{"compound": "tetragonal AlMoTi2", "space_group": "No. 139", "method": "r2SCAN", "V/N [Å³/atom]": 16}
{"compound": "grimaldiite (CrO2H)", "space_group": "No. 166", "method": "r2SCAN+U", "V/N [Å³/atom]": 8, "experiment": "CrO2H (Pmn21): volume 7.82 Å³/atom (diffraction)"}
{"compound": "cubic FeN", "space_group": "No. 216", "method": "r2SCAN", "V/N [Å³/atom]": 11, "experiment": "volume 9.99 Å³/atom (diffraction)"}
{"compound": "TlOCl", "space_group": "R-3m", "method": "rev-vdW-DF2", "V/N [Å³/atom]": 19}
{"compound": "Ba2SrWO6", "space_group": "R-3", "method": "r2SCAN+rVV10", "V/N [Å³/atom]": 16}
{"compound": "orthorhombic NiCoCa2Si6", "space_group": "No. 38", "method": "r2SCAN", "V/N [Å³/atom]": 17}
{"compound": "monoclinic Pb3OF4", "space_group": "No. 5", "method": "PBE", "V/N [Å³/atom]": 21}
{"compound": "orthorhombic Li2KBO3", "space_group": "No. 62", "method": "r2SCAN", "V/N [Å³/atom]": 12, "experiment": "volume 11.82 Å³/atom (diffraction)"}
{"compound": "orthorhombic VBiBa2O6", "space_group": "No. 36", "method": "r2SCAN", "V/N [Å³/atom]": 19}
{"compound": "orthorhombic GaZnCu3Ca3", "space_group": "No. 36", "method": "PBE", "V/N [Å³/atom]": 21}
{"compound": "stishovite (SiO2)", "method": "r2SCAN", "V/N [Å³/atom]": 8, "experiment": "volume 7.79 Å³/atom (diffraction)"}
{"compound": "Li3AsF6", "space_group": "P1", "method": "r2SCAN", "V/N [Å³/atom]": 11}
{"compound": "rhombohedral Ag3K2CsP2", "space_group": "No. 166", "method": "r2SCAN", "V/N [Å³/atom]": 28}
{"compound": "tetragonal ZrSc2BiO4", "space_group": "No. 123", "method": "r2SCAN", "V/N [Å³/atom]": 15}
{"compound": "Hf7O8N4", "space_group": "P1", "method": "PBE", "V/N [Å³/atom]": 12}
{"compound": "orthorhombic CoF3", "space_group": "No. 65", "method": "r2SCAN+U", "V/N [Å³/atom]": 14, "experiment": "CoF3 (R-3c): volume 12.09 Å³/atom (diffraction)"}